Computed values

Formula; Symmetry; Case; measured; Theory; Remark; Theoretical electronic band gap [eV]
Cd3BeS3Se; R3m; +3% shear strain between [1-100] and [11-20]; -; HSE06@PBE; -; 2.35
ScBi2FeO6; R3; under biaxial strain of +1% in the (0001) plane; -; PBE0; -; 4.11
karrooite (MgTi2O5); Cmcm; (001) plane strained biaxially by +1.5%, remaining dimensions unchanged; unstrained MgTi2O5 (Cmcm): band gap 3.6 eV (298 K); vdW-DF2; -; 2.68
TiCr2Ge6; C222; (001) plane strained biaxially by -4.5%, remaining dimensions unchanged; -; BLYP; -; 0.00
SnSe; -; sheet; -; r2SCAN meta-GGA; doubtful: it relaxed to a cell whose proportions differ from the given one's by over 8%; 1.53
PbGeMo2Te6; R3; under biaxial strain of +3% in the (0001) plane; -; HSE06 hybrid DFT; -; 0.00
Ti2PdZn; P4/mmm; -; -; DFT (PBEsol); -; 0.00
SiGe5N8; Pm; -; -; DFT (PBEsol); -; 2.24
3R-GaSe; -; (0001) plane strained biaxially by +2%, remaining dimensions unchanged; unstrained GaSe (R3m): band gap 2.0 eV; HSE06@PBE; -; 1.23
Cs4MnNi3F12; R-3m; -; -; HSE03; -; 4.75
Ba3ZrSn2O9; Pmm2; with the lattice vectors of Ba3ZrTi2O9; -; r2SCAN meta-GGA; -; 2.94
fluorite-type SrCl2; -; under biaxial strain of -1% in the (001) plane; unstrained SrCl2 (Fm-3m): band gap 7.5 eV; HSE06+D3(BJ)-ATM; -; 6.76
cuprite (Cu2O); -; under biaxial strain of -1.2% in the (001) plane; unstrained Cu2O (Pn-3m): band gap 2.1 eV (direct); HSE03; -; 1.81
InGaNAs; P3m1; -; -; DFT (PBEsol); -; 0.00
K3VO4; I-42m; P = 4 GPa; -; GLLB-SC; -; 5.89
ordered Ge1.5Si1.5N4; P-6; under biaxial strain of -3% in the (0001) plane; -; HSE06@PBE; -; 4.86
InGaPAs; R3m; +1.2% biaxial strain in the (0001) plane; -; r2SCAN meta-GGA; -; 0.40
HfZr2O6; Immm; at 12 GPa; -; DFT (PBE); -; 3.67
hexagonal WO3; P6/mmm; -1% [11-20] uniaxial strain; WO3 (P6/mmm): band gap 2.81 eV (nanostructure, UV-vis diffuse reflectance); HSE06@PBE; -; 2.17
BeZn3S4; P3m1; under biaxial strain of +2% in the (11-20) plane; -; GW (G₀W₀@PBEsol); -; 3.51
PrMn2Ge2C; P4/mmm; -; -; DFT (PBE); -; 0.00
OsRuAs4; P2/m; -1.5% [001] uniaxial strain; -; GW (G₀W₀@PBE); -; 0.88
ordered Sn0.5Si0.5O2; C2221; -; -; DFT (PBEsol); -; 3.02
In5GaS6; -; sheet, on the lattice of In5GaSe6; -; HSE06@PBE; -; 2.01
CdSn3O4; -; sheet, +2% uniaxial strain in its plane, at right angles to a shortest lattice vector; -; DFT-LDA; -; 1.76
InGa2AlP4; Cm; -; -; HSE06@PBE; -; 2.17
HfGeTiO6; P3m1; -; -; DFT (PBEsol); -; 1.57
InGaAl2N4; P3m1; -; -; GW (G₀W₀@PBE); -; 2.15
CaPbSn2O6; Amm2; -; -; PBE0; -; 3.46
CdBrI; -; isolated sheet, in-plane strain: +0.8%, biaxial; -; WC; -; 2.73
ordered Sn0.5Ge0.5Te; -; isolated sheet, in-plane strain: +4%, biaxial; -; revPBE; -; 1.02
Co3Al; P-3m1; -; -; rev-vdW-DF2; -; 0.00